[PBE+U] F3 Li1 Mn1 (space group Pccn): net magnetic moment μ = 1.00 μB/atom
[r²SCAN] C1 In2 S1 V1 (space group P-6m2): net magnetic moment μ = 0.19 μB/atom
[PW91] infinite-layer CaCoO2 (space group P4/mmm), under uniaxial strain of -1% in the [100] direction: net magnetic moment μ = 0.45 μB/atom
[r²SCAN] CsRbMnCl4 (space group I4mm), spins ferromagnetic: net magnetic moment μ = 0.71 μB/atom
[PBE+U] Ba1 Fe2 Mn2 O8 (space group R-3): net magnetic moment μ = 0.00 μB/atom
[LDA] Hf1 In2 Mn1 Si2 (space group P-3m1): net magnetic moment μ = 0.47 μB/atom
[GGA-PBE] B1 C1 Cr2 Pt1 (space group Cmcm): net magnetic moment μ = 0.07 μB/atom
[LDA+U] Fe1 Mg1 O2 (space group R-3m): net magnetic moment μ = 1.00 μB/atom
[GGA-PBEsol] F6 K1 Na1 V1 (space group F-43m), -2% biaxial strain parallel to (001): net magnetic moment μ = 0.11 μB/atom
[r²SCAN] Na3V3CrO8 (space group C2/m): net magnetic moment μ = 0.12 μB/atom
[LDA] Co3 Ge1 Pt1 S2 (space group R-3m), using the PtCo3SnS2 cell parameters: net magnetic moment μ = 0.39 μB/atom
[GGA-PBEsol] Co1 Ir1 (space group R-3m), -0.8% biaxial strain parallel to (0001): net magnetic moment μ = 0.00 μB/atom
[GGA-PBE] Fe1 Ni4 Pt3 (space group I4/mmm): net magnetic moment μ = 0.84 μB/atom
[GGA-PBEsol] Fe2 Mn1 (space group C2/m): net magnetic moment μ = 0.00 μB/atom
[GGA-PBEsol] Co1 Cu1 Fe2 (space group P2/m), +3.6% biaxial strain parallel to (001): net magnetic moment μ = 1.74 μB/atom
[revTPSS] Ba2 O6 Ru1 Sn1 (space group P4/mmm), under uniaxial strain of +2% in the [100] direction: net magnetic moment μ = 0.22 μB/atom
[LDA] Bi3 Eu1 (space group P4/mmm): net magnetic moment μ = 0.00 μB/atom
[GGA-PBE] TaV3O8 (space group Cmmm), +1.6% biaxial strain in the (100) plane: net magnetic moment μ = 0.33 μB/atom
[PBE+U] EuCu5InAl6 (space group Imm2): net magnetic moment μ = 0.00 μB/atom
[PBE+U] Ga12 Gd4 Mg1 (space group Im-3m): net magnetic moment μ = 0.00 μB/atom
[r²SCAN] Al1 Cu1 Mn1 Zn1 (space group P4mm), at a pressure of 12 GPa: net magnetic moment μ = 0.64 μB/atom
[GGA-PBE] iron palladium (space group R-3m), spins antiparallel between neighbouring (10-11) planes: net magnetic moment μ = 0.00 μB/atom; vs experimental value: Fe0.5Pd0.5 (alloy, Fm-3m): saturation moment per atom 1.586 μB
[r2SCAN+rVV10] S2 Se2 V1 W1 (space group P3m1), +1% biaxial strain parallel to (0001): net magnetic moment μ = 0.16 μB/atom
[GGA-PBE] Bi3 Cu1 Hf2 Mn3 (space group P63/mcm): net magnetic moment μ = 1.10 μB/atom
[LDA+U] nickel dichloride (space group R-3m), using the NiBr2 cell parameters: net magnetic moment μ = 0.67 μB/atom
[GGA-PBEsol] As3 Cu4 Mn4 P1 (space group Amm2), +2% biaxial strain parallel to (001) (remark: not the ground state): net magnetic moment μ = 1.01 μB/atom
[GGA-PBEsol] K1 Se2 Ti1 (space group R3m): net magnetic moment μ = 0.22 μB/atom
[vdW-DF-cx] ThCr2Si2-type Co2TlS2 (space group I4/mmm): net magnetic moment μ = 0.33 μB/atom; vs experimental value: net moment 0.328 μB/atom (from the saturation magnetisation)
[GGA-PBEsol] Mn1 Ni1 (space group Amm2), at a pressure of 10 GPa: net magnetic moment μ = 0.00 μB/atom
[GGA-PBE] Fe3 Mn2 Ni3 Pt4 (space group Amm2), under uniaxial strain of -1.5% in the [001] direction: net magnetic moment μ = 1.58 μB/atom
[GGA-PBE] Co2 Cu1 Ni1 (space group I4/mmm): net magnetic moment μ = 0.98 μB/atom
[RPBE] Co1 Fe1 Mn1 (space group Fmm2): net magnetic moment μ = 0.00 μB/atom